DFT results

* Cs3Ag2I (P4/mmm): LDA (remark: doubtful: it relaxed to a cell whose proportions differ from the given one's by over 8%) mean atomic volume 39 A^3/atom
* Pb2Sn2Se2STe (Cm), +1% biaxial strain in the (001) plane: PBEsol mean atomic volume 28 A^3/atom
* Mg2TiSn (P4/mmm): AM05 mean atomic volume 20 A^3/atom
* Al2PSb (R3m), under 1 GPa pressure: r²SCAN mean atomic volume 24 A^3/atom
* NaBe4As3 (R-3m): PBEsol average electron effective mass 0.32 m_e
* AgHg2InS4 (I-42m), +2% [001] uniaxial strain: PET-MAD-S 1.6 (machine-learned potential) mean atomic volume 25 A^3/atom
* CuAu-type InGaP2, -1% [001] uniaxial strain: r²SCAN mean atomic volume 23 A^3/atom
* zinc blende GaAs (F-43m): BLYP mean atomic volume 26 A^3/atom; vs experiment: volume = 22.59 Å³/atom (diffraction)
* Co3Ga2Ge (Cmmm): HSE06 calculated bandgap 0.0 eV
* NaLaAuP (F-43m): PET-OMat-S (machine-learned potential) polycrystalline longitudinal elastic wave velocity vl 3.542 km/s, shear sound speed (polycrystalline) 1.796 km/s, Debye temperature from elastic constants 209.5 K
* WMoRu2 (P4/mmm): PET-OMat-S (machine-learned potential) (remark: without LO-TO splitting) maximum zone-center phonon frequency (no LO-TO splitting) 205 cm-1
* Mg2CdTeSe2 (P21): PET-OMAD-S (machine-learned potential) formation energy per atom -0.9 eV per atom
* Ti3Ru4Ta (Pmmm): PBEsol mean atomic volume 14 A^3/atom
* TaPtAl (I4mm): rev-vdW-DF2 mean density of states in a window of roughly ±0.2 eV centred on EF 0.317 states/eV per atom, mean magnitude of the group velocity on the Fermi surface 4.186 10⁵ m/s
* Rh3AgGa2 (P2/m): SevenNet-l3i5 (machine-learned potential) (remark: without LO-TO splitting) maximum zone-center phonon frequency (no LO-TO splitting) 237 cm-1
* Ti3GeN4O2 (P1): r²SCAN (remark: doubtful) average electron effective mass 2.47 m_e
* LuCoBN (P4/nmm): PBEsol K0 221 GPa
* BaCaHf2O6 (Imm2), in the unit cell of SrCaHf2O6: r²SCAN (remark: without LO-TO splitting) maximum zone-center phonon frequency (no LO-TO splitting) 840 cm-1
* VMoSi2 (Pmm2): PBEsol formation energy per atom -0.3 eV per atom
* Ca3Hf2O7 (I4/mmm): r²SCAN orientationally averaged effective hole mass (harmonic average) 1.404 m_e
* Zn5S2Te3 (I-4m2): HISS calculated bandgap 2.5 eV
* SrZrP2O8 (C2/m): DD-r2SCANH+SOC calculated bandgap 8.0 eV
* SrCaZnAs2 (Cmc21): r2SCAN+SOC calculated smallest valence-to-conduction band gap at the same k-point 1.081 eV
* Ti2CoAl8 (P4/mmm), in the unit cell of Zr2CoAl8: HSE06 calculated bandgap 0.0 eV